DFT results

With DFT (PBEsol), we obtain for hexagonal WN (space group P-6m2) an elastic stiffness c13 of 283.7 GPa, an elastic stiffness c33 of 752.5 GPa and an elastic stiffness c44 of 127.5 GPa. Calculations on CoAl2 (space group I4/mmm) with DFT (PBEsol) yield an elastic stiffness c13 of 117.5 GPa, an elastic stiffness c33 of 211.2 GPa, an elastic stiffness c44 of 148.5 GPa and a Poisson's ratio (Hill) of 0.299. With DFT (PBEsol), we obtain for delta′-NbN (space group P63/mmc) an elastic stiffness c13 of 182.0 GPa, an elastic stiffness c33 of 660.2 GPa, an elastic stiffness c44 of 212.3 GPa, a Poisson's ratio (Hill) of 0.246, a longitudinal wave velocity of the polycrystalline aggregate of 8.545 km s⁻¹ and an aggregate shear-wave velocity VS of 4.960 km s⁻¹. In the lab, NbN (hexagonal epsilon-NbN, P63/mmc) shows a Poisson's ratio of 0.272 (ceramic, 300 K, ultrasonic interferometry), a longitudinal speed of sound of 8.77 km/s (ceramic, 300 K, ultrasonic interferometry) and a transverse speed of sound of 4.91 km/s (ceramic, 300 K, ultrasonic interferometry). With DFT (PBEsol), we obtain for LuTaO4 (space group I-4m2) an elastic stiffness c13 of 128.5 GPa, an elastic stiffness c33 of 204.5 GPa, an elastic stiffness c44 of 20.09 GPa, a Poisson's ratio (Hill) of 0.384, a longitudinal wave velocity of the polycrystalline aggregate of 5.367 km s⁻¹ and an aggregate shear-wave velocity VS of 2.325 km s⁻¹. With DFT (PBE), we obtain for InGaB2N4 (space group P-42m) an elastic stiffness c13 of 151.0 GPa, an elastic stiffness c33 of 429.9 GPa and an elastic stiffness c44 of 143.2 GPa. Calculations on Ga2TeSe (space group P-3m1) with PBE+D3(BJ) yield an elastic stiffness c13 of 10.70 GPa, an elastic stiffness c33 of 37.76 GPa and an elastic stiffness c44 of 10.27 GPa. Calculations on MgCd2ZnSe4 (space group I-4) with DFT (PBE) yield an elastic stiffness c13 of 40.68 GPa, an elastic stiffness c33 of 61.90 GPa, an elastic stiffness c44 of 24.61 GPa, a Poisson's ratio (Hill) of 0.336, a longitudinal wave velocity of the polycrystalline aggregate of 3.863 km s⁻¹ and an aggregate shear-wave velocity VS of 1.921 km s⁻¹. Calculations on Zr2CP (space group P4/mmm) with DFT (PBEsol) yield an elastic stiffness c13 of 56.90 GPa, an elastic stiffness c33 of 432.4 GPa, an elastic stiffness c44 of 86.72 GPa, a Poisson's ratio (Hill) of 0.227, a longitudinal wave velocity of the polycrystalline aggregate of 7.471 km s⁻¹ and an aggregate shear-wave velocity VS of 4.441 km s⁻¹. With DFT-LDA, we obtain for In2AlPAs2 (space group I-4m2) an elastic stiffness c13 of 52.64 GPa, an elastic stiffness c33 of 97.31 GPa, an elastic stiffness c44 of 45.19 GPa, a Poisson's ratio (Hill) of 0.283, a HV (empirical estimate) of 5.210 GPa and a longitudinal wave velocity of the polycrystalline aggregate of 4.835 km s⁻¹. With DFT (PBEsol), we obtain for epsilon-Fe an elastic stiffness c13 of 166.6 GPa, an elastic stiffness c33 of 664.9 GPa and an elastic stiffness c44 of 185.6 GPa. With DFT (PBE), we obtain for YAlN2 (space group P4/mmm) an elastic stiffness c13 of 98.41 GPa, an elastic stiffness c33 of 331.8 GPa and an elastic stiffness c44 of 143.8 GPa. With DFT (PBEsol), we obtain for MgZn5Se3Te3 (space group P3m1) an elastic stiffness c13 of 31.32 GPa, an elastic stiffness c33 of 104.6 GPa, an elastic stiffness c44 of 15.39 GPa, a Poisson's ratio (Hill) of 0.324, a longitudinal wave velocity of the polycrystalline aggregate of 3.926 km s⁻¹ and an aggregate shear-wave velocity VS of 2.004 km s⁻¹. Calculations on PbZrO2Se (space group P4/mmm) with DFT (PBEsol) yield an elastic stiffness c13 of 26.99 GPa, an elastic stiffness c33 of 156.6 GPa, an elastic stiffness c44 of 20.57 GPa and a Poisson's ratio (Hill) of 0.293. With DFT (PBE), we obtain for YLaAl2O6 (space group P-3m1) an elastic stiffness c13 of 136.7 GPa, an elastic stiffness c33 of 256.0 GPa, an elastic stiffness c44 of 112.7 GPa, a Poisson's ratio (Hill) of 0.337, a longitudinal wave velocity of the polycrystalline aggregate of 6.904 km s⁻¹ and an aggregate shear-wave velocity VS of 3.422 km s⁻¹. With r2SCAN meta-GGA, we obtain for InGa2AlO6 (space group R3) an elastic stiffness c13 of 119.3 GPa, an elastic stiffness c33 of 333.9 GPa, an elastic stiffness c44 of 86.13 GPa, a Poisson's ratio (Hill) of 0.298, a longitudinal wave velocity of the polycrystalline aggregate of 7.459 km s⁻¹ and an aggregate shear-wave velocity VS of 4.004 km s⁻¹. Calculations on CsPbIF2 (space group P4/mmm) with AM05 yield an elastic stiffness c13 of 8.96 GPa, an elastic stiffness c33 of 48.49 GPa, an elastic stiffness c44 of 3.75 GPa and a Poisson's ratio (Hill) of 0.327.